Calculated properties

When Sb(Bi) in RbMgBi (P4/nmm) (1 in 8) is calculated with evGW0@PBEsol, the calculated max. energy gap near EF is 0.827 eV and the calculated energy of the lowest unoccupied state relative to the highest occupied state is 0.827 eV.

When Ba2BiTaO6 (R-3) is calculated with r2SCANh, the calculated max. energy gap near EF is 3.554 eV and the calculated energy of the lowest unoccupied state relative to the highest occupied state is 3.554 eV. As measured, Ba2BiTaO6 (R-3) has a band gap of 3.2 eV (film, 40 nm, optical absorption).

When Br(Se) in NaCl-type tin(II) selenide (1 in 16) is calculated with hybrid DFT (HSE06), the calculated max. energy gap near EF is 0.312 eV and the calculated energy of the lowest unoccupied state relative to the highest occupied state is 0.000 eV. In experiments on undoped SnSe (α, Pnma), the band gap is 0.86 eV.

When SrFe2OSe2 (Pmmn) is calculated with HISS (remark: not the ground state; doubtful: it relaxed to a cell whose proportions differ from the given one's by over 8%), the calculated max. energy gap near EF is 2.981 eV, the calculated energy of the lowest unoccupied state relative to the highest occupied state is 2.981 eV and the highest spin magnetic moment among all atomic sites is 3.400 Bohr magnetons. In the lab, it shows an ordered moment of 3.46 μB (for Fe, 10 K, neutron powder diffraction).

When Cs(Rb) (10-fold site) in ordered Rb2S0.5Se0.5 (R-3m) (1 in 16) is calculated with hybrid DFT (HSE06), the calculated max. energy gap near EF is 2.739 eV and the calculated energy of the lowest unoccupied state relative to the highest occupied state is 2.739 eV.

We ran r2SCAN+D3(BJ) on Th(i)^{0} in Rb2ThSnS4 (P2/m) (32-atom cell) and found that its calculated max. energy gap near EF is 0.919 eV and its calculated energy of the lowest unoccupied state relative to the highest occupied state is 0.919 eV.

When ordered PbSe0.375Te0.625 (Pmm2) is calculated with HSEsol, the calculated max. energy gap near EF is 0.769 eV and the calculated energy of the lowest unoccupied state relative to the highest occupied state is 0.769 eV.

When Ca(Rb) in RbGaCr2O8 (C2/m) (1 in 4) is calculated with DFT (PBEsol), the calculated max. energy gap near EF is 2.261 eV and the calculated energy of the lowest unoccupied state relative to the highest occupied state is 0.000 eV.

When Cu(i)^{0} in MgIn2Se4 (magnesium indium selenide) (P-42m) (28-atom cell) is calculated with hybrid DFT (HSE06), the calculated max. energy gap near EF is 1.706 eV and the calculated energy of the lowest unoccupied state relative to the highest occupied state is 0.000 eV.

We ran r2SCAN-L on K2SrBe2F8 (R-3m) and found that its calculated max. energy gap near EF is 7.658 eV and its calculated energy of the lowest unoccupied state relative to the highest occupied state is 7.658 eV.

When Al3PAsSb (P3m1) (under +2.4% of biaxial strain in the (0001) plane (on the ordered crystal's own axes)) is calculated with DFT (PBEsol), the calculated max. energy gap near EF is 0.557 eV and the calculated energy of the lowest unoccupied state relative to the highest occupied state is 0.557 eV.

When Ti(In) in Ra2CuInO4 (P4/mmm) (1 in 4) is calculated with hybrid DFT (HSE06), the calculated max. energy gap near EF is 3.027 eV and the calculated energy of the lowest unoccupied state relative to the highest occupied state is 0.000 eV.